Calculated properties

crystal & symmetry & case & functional & remark & result & lab value \\
\hline
ZnBeS2 & P3m1 & +3% biaxial strain in the (0001) plane & DFT (PBE) & - & computed minimum direct band gap 3.037 eV & - \\
cubic calcium titanium oxide & - & - & DFT (LDA) & - & computed minimum direct band gap 2.260 eV & CaTiO3 (orthorhombic perovskite, Pnma): smallest direct gap 3.5 eV (Gamma-Gamma, approximate) \\
Ga2InSc3N6 & C2 & - & PET-MAD-S 1.6 (machine-learned potential) & - & minimum optical phonon frequency ω_min at the Γ point (imaginary modes negative) 120.9 1/cm & - \\
ordered Ge0.5Si2.5N4 & I-4 & -3% uniaxial strain along [110] & DFT (PBEsol) & - & computed minimum direct band gap 3.726 eV & - \\
ordered Cs0.5Rb0.5I & P-3m1 & on the lattice of CsRbBr2 & DFT (PBEsol) & - & minimum optical phonon frequency ω_min at the Γ point (imaginary modes negative) 66.99 1/cm; ⟨ε∞⟩ 3.263 & - \\
WSe2 & - & sheet & DFT (PBEsol) & - & minimum optical phonon frequency ω_min at the Γ point (imaginary modes negative) 173.3 1/cm & - \\
Lu2FeLaO6 & Amm2 & - & DFT (PBE) & doubtful & reciprocal of the direction-averaged inverse hole effective mass 2.581 m_0 & - \\
InSc2 & P6_3/mmc & -3.6% biaxial strain in the (10-10) plane & WC & - & atomic volume 21 Å3/atom & - \\
Os2ZrMgC4 & P4mm & +2% biaxial strain in the (110) plane, other dimensions held & DFT (PBE) & - & nearest-neighbor distance averaged over all atoms 1.796 Å; smallest first-neighbour distance of magnesium 2.172 Å; longest Mg bond length in the first coordination shell 2.172 Å & - \\
gamma-TiH & P42/mmc & -2.4% biaxial strain in the (001) plane & TPSS & - & mean Fermi speed 2.658 10⁵ m/s & - \\
stannite-type copper cadmium tin selenide & - & +1% biaxial strain in the (001) plane & DFT (PBE) & - & atomic volume 25 Å3/atom & unstrained Cu2CdSnSe4 (I-42m): volume 24.26 Å³/atom (diffraction) \\
Al3SbAs2 & Imm2 & - & LAK & doubtful & reciprocal of the direction-averaged inverse hole effective mass 0.267 m_0 & - \\
Ru2IrCo & P3m1 & +1% biaxial strain in the (0001) plane & DFT (r2SCAN) & - & net magnetization 0.5 μB per atom & - \\
ordered AlP0.5As0.5 & R3m & - & GW (G0W0 from PBE) & - & computed band-gap energy 2.1 eV & - \\
Sn5Li13 & P-3m1 & at 9 GPa & DFT (PBEsol) & - & computed band-gap energy 0.0 eV & - \\
PTaF8 & Cmmm & - & PBE0@PBE & - & computed band-gap energy 4.7 eV & - \\
MoTiN & I-4m2 & - & DFT (PBE) & doubtful: it includes the strain energy of another functional's geometry & formation energy -0.8 eV atom⁻¹ & - \\
MoW2ZrN4 & P2/m & -2% biaxial strain in the (001) plane & DFT (PBEsol) & - & longest Zr bond length in the first coordination shell 2.236 Å; strain perpendicular to the (001) plane 1.015 % & - \\
Co7Mn & Cmm2 & - & DFT (PBE) & - & lattice constant a 4.967 Å; unit cell dimension b 8.204 Å; c lattice constant 4.340 Å; volumetric mass density 8.778 g/cm³; nearest-neighbor distance averaged over all atoms 2.465 Å; smallest first-neighbour distance of manganese 2.483 Å & - \\
alpha-Sr3P2O8 & R-3m & -1% uniaxial strain along [11-20] & DFT (PBEsol) & - & reciprocal of the direction-averaged inverse hole effective mass 1.947 m_0; strain-induced change in total energy 0.496 meV per atom; axial stress under uniaxial loading (tensile positive) -1.213 GPa & - \\
kyanite (Al2SiO5) & P-1 & at 1.5 GPa & HSEsol & - & computed band-gap energy 7.7 eV & Al2SiO5 (kyanite, P-1) at ambient pressure: band gap 9.4 eV (300 K, normal-incidence specular reflectance) \\
ordered Mg0.5Zn0.5Se & R3m & - & PET-MAD-S 1.6 (machine-learned potential) & - & minimum optical phonon frequency ω_min at the Γ point (imaginary modes negative) 55.88 1/cm & - \\
vanadium dioxide & Pnma & - & HSEsol & - & maximum local spin moment 1.070 μ_B & - \\
CoAgK2F6 & Fm-3m & - & DFT (PBE) & - & volumetric mass density 3.735 g/cm³; nearest-neighbor distance averaged over all atoms 2.213 Å; lattice constant a 8.611 Å; average distance from the Ag site to its 6 nearest neighbors 2.352 Å & - \\
Sn2GeTe3 & P-3m1 & +2% biaxial strain in the (0001) plane, other dimensions held & MS2 & - & computed band-gap energy 0.0 eV & - \\
alpha-gallium orthophosphate & P3_121 & - & DFT (PBE) & - & computed minimum direct band gap 4.362 eV & band gap 7.1 eV \\
W2Ta5C7 & R-3m & -1% uniaxial strain along [1-100] & DFT (r2SCAN) & - & average DOS within approximately ±0.4 eV of the Fermi level 0.343 states/eV per atom; strain-induced change in total energy 1.598 meV per atom; axial stress under uniaxial loading (tensile positive) -4.816 GPa & - \\
Pb2AlPtLa2 & Imm2 & - & DFT (r2SCAN) & - & average DOS within approximately ±0.2 eV of the Fermi level 0.581 states/eV per atom & - \\
magnesium hafnate & C2/m & - & DFT (PBEsol) & - & atomic volume 12 Å3/atom & - \\
alpha-LiAlO2 & R-3m & -0.5% biaxial strain in the (11-20) plane & DFT (LDA) & - & c lattice constant 13.90 Å; volumetric mass density 3.546 g/cm³; nearest-neighbor distance averaged over all atoms 1.933 Å; smallest first-neighbour distance of lithium 2.060 Å; longest Li bond length in the first coordination shell 2.066 Å; strain perpendicular to the (11-20) plane 0.150 % & unstrained LiAlO2 (α, NaHF2 type, R-3m): a = 2.801, c = 14.214 Å; unstrained LiAlO2 (α, R-3m): density 3.4 g/cm³ (theoretical density) \\
PtNa2O6 & R-3 & at 6 GPa & DFT (PBE) & - & atomic volume 11 Å3/atom & - \\
NbP & P63/mmc & - & DFT (PBEsol) & - & atomic volume 19 Å3/atom & - \\